Volume, by material and method

Rb2LiVS4 (Fddd). Calculations give 27.04 Å³/atom with PBEsol, 28.14 Å³/atom with r2SCANh, 29.22 Å³/atom with PET-OMat-S (machine-learned potential), 25.59 Å³/atom with CHGNet 0.3.0+D3(BJ) (machine-learned potential), 28.77 Å³/atom with HSE06, 28.18 Å³/atom with r2SCAN, 27.12 Å³/atom with r2SCAN+rVV10 and 29.29 Å³/atom with PBE. In the lab it is 27.53 Å³/atom (diffraction).

C10H14N4NiO10 (P-1). Calculations give 9.389 Å³/atom with rVV10. Experiment gives 9.80 Å³/atom (296 K, diffraction).

C6H14O5 (P21). Calculations give 7.51 Å³/atom with r2SCAN+rVV10. Experiment gives 7.96 Å³/atom (150 K, diffraction).

NH4TlCl4 (I41/a). Calculations give 18.49 Å³/atom with r2SCAN+rVV10. In the lab it is 19.23 Å³/atom (diffraction).

L21 MgNi2Sn. Calculations give 14.1 Å³/atom with r2SCAN+rVV10, 14.75 Å³/atom with PBE, 14.13 Å³/atom with PBEsol, 14.65 Å³/atom with MACE-MPA-0 (machine-learned potential), 14.26 Å³/atom with r2SCAN, 13.59 Å³/atom with LDA, 14.25 Å³/atom with HSE06 and 14.26 Å³/atom with WC. In the lab it is 14.17 Å³/atom (diffraction).

K4Au7Ge2 (R-3m). Calculations give 27.5 Å³/atom with PBE and 26.37 Å³/atom with r2SCAN. Measurements give 25.47 Å³/atom (diffraction).

Na5CoO4 (Pbca). Calculations give 13.53 Å³/atom with r2SCAN+U. Experiment gives 14.00 Å³/atom (diffraction).

C3H6O2 (Pnma). Calculations give 8.1 Å³/atom with r2SCAN+rVV10. Measurements give 8.74 Å³/atom (110 K, diffraction).